Simulation summary

compound & space group & case & method & remark & result & experimental value \\
\hline
zinc-blende AlAs & F-43m & - & HSE06 & - & lattice thermal conductivity along a at 300 K by the Boltzmann equation in HSE06 98.08 W/(m K); lattice thermal conductivity along b at 300 K by the Boltzmann equation in HSE06 98.08 W/(m K); lattice thermal conductivity along c at 300 K by the Boltzmann equation in HSE06 98.08 W/(m K); free path beyond which half of the heat is carried at 300 K by the Boltzmann equation in HSE06 381.6 nm; mean lattice thermal conductivity with one isotope of each element at 300 K by the Boltzmann equation in HSE06 98.08 W/(m K); share of the heat-carrying phonons' scattering that is by four-phonon collisions at 300 K by the Boltzmann equation in HSE06 17.0 % & thermal conductivity = 91 W/(m K) (zincblende, 298 K), thermal conductivity = 84 W/(m K) (bulk, approximate value) \\
cubic TlPd$_7$ & No. 225 & - & r2SCAN & - & net moment 0.00 μB per atom & - \\
cubic PdAsS & No. 198 & - & r2SCAN & - & bulk modulus 110 GPa & - \\
thortveitite (Sc$_2$Si$_2$O$_7$) & No. 12 & - & Boltzmann equation in r2SCAN & - & share of the lattice thermal conductivity that is tunnelling between modes at 300 K by the Boltzmann equation in r2SCAN 4.33 %; ratio of the best direction's lattice thermal conductivity to the worst's at 300 K by the Boltzmann equation in r2SCAN 1.10; lattice thermal conductivity in its worst direction at 300 K by the Boltzmann equation in r2SCAN 8.97 W/(m K); mean width of the phonons, as a share of their frequency, at 300 K by the Boltzmann equation in r2SCAN 1.75 %; mean lattice thermal conductivity in r2SCAN at 300 K 9.54 W/(m K) & thermal conductivity = 9.3 W/(m K) (polycrystal, 295 K, steady-state thermoreflectance) \\
monoclinic Zr$_3$Y$_2$Si$_4$ & No. 14 & (001)-oriented surface & r2SCAN & - & surface energy 1.71 J/m² & - \\
antiperovskite CuCo$_3$N & - & - & r2SCAN & - & density 8.19 g/cm³; energy above competing phases 51 meV/atom; cohesive energy 4.52 eV/atom; states at Fermi level 0.34 per eV per atom & - \\
tetragonal Ag$_3$GeTe$_4$ & No. 121 & (101)-oriented surface & r2SCAN+rVV10 & - & surface energy 0.40 J/m² & - \\
orthorhombic Y$_2$Ba$_2$O$_5$ & No. 55 & - & r2SCAN & - & lattice thermal conductivity in its best direction at 300 K by the Boltzmann equation in r2SCAN 2.55 W/(m K) & - \\
orthorhombic WV & No. 65 & - & r2SCAN & - & volume 14.6 Å³ per atom & - \\
cubic Ir$_2$Lu & No. 227 & - & r2SCAN, intrinsic part, bands filled at 300 K & - & spin Hall conductivity in r2SCAN with the spin along its own flow 0 ħ/e S/cm; spin Hall conductivity in r2SCAN -248 ħ/e S/cm & - \\
tetragonal In$_4$HgTe$_3$ & No. 140 & - & r2SCAN+rVV10 & - & bulk modulus 37 GPa & - \\
Ba4CaZr5O15 & P4/mmm & - & r2SCAN & - & density 5.82 g/cm³; energy above competing phases 40 meV/atom; cohesive energy 6.81 eV/atom & - \\
tetragonal Mn$_{12}$Ge$_5$ & No. 87 & wavelength: 633, thickness: 10 & r2SCAN, for the best-conducting or the mean polarisation & above a zero of ε1 at 0.75 eV that is too damped to count & energy of the lowest plasmon for the best-conducting or the mean polarisation 15.97 eV & - \\
orthorhombic GaV$_5$C$_2$ & No. 71 & - & r2SCAN & - & shear modulus 114 GPa; Young's modulus 294 GPa & - \\
trigonal HfAl$_2$F$_6$ & No. 164 & - & HSE06+D3 & - & density 3.74 g/cm³; energy above competing phases 497 meV/atom & - \\
HgCd3Te4 & I-42m & - & r2SCAN+rVV10 & - & lattice thermal conductivity along a at 300 K by the Boltzmann equation in r2SCAN 1.24 W/(m K); lattice thermal conductivity along b at 300 K by the Boltzmann equation in r2SCAN 1.24 W/(m K); lattice thermal conductivity along c at 300 K by the Boltzmann equation in r2SCAN 1.23 W/(m K); free path beyond which half of the heat is carried at 300 K by the Boltzmann equation in r2SCAN 34.7 nm; mean lattice thermal conductivity with one isotope of each element at 300 K by the Boltzmann equation in r2SCAN 1.24 W/(m K); share of the heat-carrying phonons' scattering that is by four-phonon collisions at 300 K by the Boltzmann equation in r2SCAN 34.0 % & - \\
cubic ordered In$_{0.875}$Ga$_{0.125}$As & No. 216 & (100)-oriented surface & r2SCAN+rVV10 & - & surface energy 0.88 J/m² & - \\
rock-salt ZrN & No. 225 & - & PBEsol & - & bulk modulus 270 GPa & bulk modulus = 248 GPa \\
Ca4Os6O19 & I23 & - & r2SCAN & - & net moment 0.00 μB per atom & - \\
tetragonal ordered MgSe$_{0.2}$S$_{0.8}$ & No. 87 & - & r2SCAN+rVV10 & - & volume 18.0 Å³ per atom & - \\
YU2Ni9 & R-3m & - & r2SCAN & - & density 10.98 g/cm³; energy above competing phases -3 meV/atom; cohesive energy 5.03 eV/atom; states at Fermi level 0.78 per eV per atom & - \\
tetragonal FeSbO$_4$ & No. 109 & - & r2SCAN+U & - & bulk modulus 206 GPa & - \\
Nd2Hg5 & Ibam & - & r2SCAN, for the best-conducting or the mean polarisation & - & energy of the lowest plasmon for the best-conducting or the mean polarisation 11.38 eV & - \\
tetragonal AlInZnSe$_4$ & No. 82 & (102)-oriented surface & r2SCAN+rVV10 & - & surface energy 0.69 J/m² & - \\
tetragonal TiSc$_4$N$_5$ & No. 139 & - & anisotropic Eliashberg theory in r2SCAN & - & superconducting temperature by anisotropic Eliashberg theory in r2SCAN, with any correction for spin-orbit coupling 13.0 K & - \\
maricite-type VMgAgO$_4$ & - & - & DD-r2SCANH with spin-orbit coupling & - & computed band gap 4.65 eV & - \\
Nd3Te4 & I-43d & - & r2SCAN & - & density 7.16 g/cm³; energy above competing phases 58 meV/atom; states at Fermi level 0.69 per eV per atom & density = 7.41 g/cm³ (cubic, theoretical density) \\
monoclinic MnSb$_2$S$_4$ & No. 12 & - & HSE06 & - & computed least direct gap 2.07 eV; computed band gap with spin-orbit coupling 1.77 eV & MnSb2S4 (phase not stated): band gap = 1.0 eV (600 to 750 K, thermal gap, electrical conductivity) \\
Hg2CdTe3 & Cc & temperature: 600, bands: hse06, doping: 19 & Boltzmann transport in two models of scattering (r2SCAN's bands fitted to HSE06's, with spin-orbit coupling) & - & two-signed Seebeck coefficient at 600 K -106 μV/K & - \\
beta-SrSi$_2$ & - & - & anisotropic Eliashberg theory in r2SCAN & - & superconducting temperature by anisotropic Eliashberg theory in r2SCAN, with any correction for spin-orbit coupling 0.3 K & - \\
trigonal Y$_2$CaS$_3$ & No. 164 & - & r2SCAN & - & phonon-limited resistivity at 300 K along the best direction in r2SCAN, with any correction for spin-orbit coupling 36.56 μΩ cm & - \\
hexagonal Mo$_9$Se$_{11}$ & No. 176 & - & r2SCAN & - & bulk modulus 37 GPa & - \\